Calculated properties

Task: estimate the DFT-LDA result for KPbIClBr (#47).
Answer: volume 39.4 Å^3/atom

As measured, unstrained MnB2 (P6/mmm) has a volume of 7.92 Å³/atom (diffraction).
Task: estimate the MACE-MPA-0 (machine-learned potential) result for MnB2 (P6/mmm) (-1.2% biaxial strain in the (11-20) plane) (remark: not the ground state).
Answer: volume 7.0 Å^3/atom

Experimentally, NiAl (Pm-3m) has a volume of 11.96 Å³/atom (diffraction).
Q: What does LAK give for B2 NiAl?
A: The volume is 12.0 Å^3/atom.

Q: What does DFT (PBE) give for ordered RuGe$_{0.75}$Si$_{0.25}$ (#146)?
A: The volume is 14.5 Å^3/atom.

Task: estimate the MACE-MPA-0 (machine-learned potential) result for BiIn3O6 (R3) (+1% biaxial strain in the (11-20) plane).
Answer: volume 14.2 Å^3/atom

Experimentally, unstrained Si (Ia-3) has a volume of 18.26 Å³/atom (diffraction).
Q: What does DFT (PBE) give for Si (Ia-3) (-1.5% biaxial strain in the (001) plane)?
A: The volume is 18.0 Å^3/atom.

Q: What does DFT (PBE) give for IrPt (C2/m)?
A: The volume is 15.1 Å^3/atom.

Experimentally, BaTiO3 (Pm-3m) has a volume of 12.87 Å³/atom (diffraction).
Q: What does DFT (PBEsol) give for cubic BaTiO$_{3}$ (#221)?
A: The volume is 12.6 Å^3/atom.

As measured, LiCl (Fm-3m) has a volume of 17.00 Å³/atom (diffraction).
Q: What does DFT (PBE) give for rock-salt LiCl (Fm-3m)?
A: The volume is 17.2 Å^3/atom.

Q: What does DFT-LDA give for CoAgAl$_{2}$ (#123) (-3.6% biaxial strain in the (001) plane)?
A: The volume is 13.0 Å^3/atom.

Task: estimate the DFT (r2SCAN) result for BaMg$_{2}$P$_{2}$ (#164).
Answer: volume 25.2 Å^3/atom

Task: estimate the DFT (r2SCAN) result for ordered Hf$_{0.5}$Zr$_{0.5}$O$_{2}$ (#166) (at 3 GPa).
Answer: volume 10.7 Å^3/atom

Q: What does DFT (PBE) give for MgCd$_{2}$Zn$_{5}$Te$_{8}$ (#156)?
A: The volume is 31.5 Å^3/atom.

Q: What does GFN1-xTB (tight binding) give for TaSi$_{5}$Ge$_{6}$ (#5)?
A: The volume is 23.0 Å^3/atom.

Q: What does DFT (PBEsol) give for Cd$_{2}$HgS$_{3}$ (#44) (-1.5% biaxial strain in the (001) plane)?
A: The volume is 24.7 Å^3/atom.

Q: What does PET-OMat-S (machine-learned potential) give for GaAl$_{3}$As$_{3}$Sb (#44)?
A: The volume is 25.2 Å^3/atom.